First-principles data

CdHg4S3Te2 [Imm2] / r2SCANh / calculated energy band gap: 0.23 eV
NiPtAg4Cu10 [Pm], +1.5% uniaxial strain along [001] / hybrid DFT (HSE06) / calculated energy band gap: 0.00 eV
GeCu2O4 [C2/c, monoclinic], -1.5% biaxial strain parallel to (110), zero out-of-plane strain / DFT (PBEsol) (remark: doubtful: it relaxed to a cell whose proportions differ from the given one's by over 8%) / calculated energy band gap: 0.00 eV
CaAu4Sn [F-43m, cubic] / DFT (r2SCAN) / average volume per atom: 20.7 Å³ per atom
Co5Cu [P2/m, monoclinic], -1.5% (010) biaxial strain / DFT (PBEsol) / average volume per atom: 10.3 Å³ per atom
rutile MgF2 [P42/mnm], +1% biaxial strain in the (110) plane / CHGNet 0.3.0 (machine-learned potential) / average volume per atom: 11.5 Å³ per atom [measured: unstrained MgF2 (P42/mnm): volume 10.87 Å³/atom (diffraction)]
InGa2Al3As6 [R3, rhombohedral] / hybrid DFT (HSE06) / calculated energy band gap: 1.65 eV
ScB4N5 [I-4] / mBJ (remark: doubtful) / electron band mass: 1.76 m0